Simulation summary

orthorhombic calcium titanate / HSE06 / volume 11.1 Å³ per atom [experiment: volume 11.18 Å³/atom (diffraction)]
ZrMnZn4 (F-43m) / HSE06 / net moment 0.20 μB per atom
InAsS (P21/m), substitutional Si on the In site (SiIn), substituted fraction x = 1/8 / vdW-DF-cx (remark: doubtful: it includes the strain energy of another functional's geometry) / substitution energy 1.02 eV
V2WRh(110) slab (P4/mmm), 4.3 Å slab / LDA / density of states within about 0.2 eV of the Fermi level 1.009 states/eV per atom
La7Ir2Te2 (Imm2), neutral Te-on-Ir antisite, 33-atom cell, from the pure elements / vdW-DF-C09 (remark: doubtful: it includes the strain energy of another functional's geometry) / defect formation energy -1.52 eV
ordered Cd0.5Zn0.5Te (Cm), substitutional Hg on the Cd site (HgCd) (site 3 of 4), 25% Hg-doped / PBEsol+U / calculated widest gap near the Fermi level 0.587 eV / calculated gap between filled and empty levels 0.587 eV
ordered AgInS1.5Te0.5 (C2), substitutional As on the Te site (AsTe), 20% As-doped / BEEF-vdW / net spin moment of the cell 0.989 μB / largest spin moment on one atom 0.234 μB
In5AlP3Sb3 (Cm), substitutional Bi on the Sb site (BiSb) (next to 4 In), substituted fraction x = 1/9 / r²SCAN / substitution energy 0.51 eV
AuAg4 (R-3m) / HSE06 (remark: doubtful: it includes the strain energy of another functional's geometry) / energy of formation -0.01 eV per atom
Ag2CdSnS4 (I-42m), Pb substituting for Sn, 1 in 4 / HSE06 / calculated widest gap near the Fermi level 1.030 eV / calculated gap between filled and empty levels 1.030 eV
ordered CdSi0.5Ge0.5P1.5As0.5 (P1) / PBEsol / bulk modulus 74 GPa
Hf2TaGe2(101) slab (P4/mbm), 9.8 Å slab / r²SCAN / surface energy 2.37 J/m²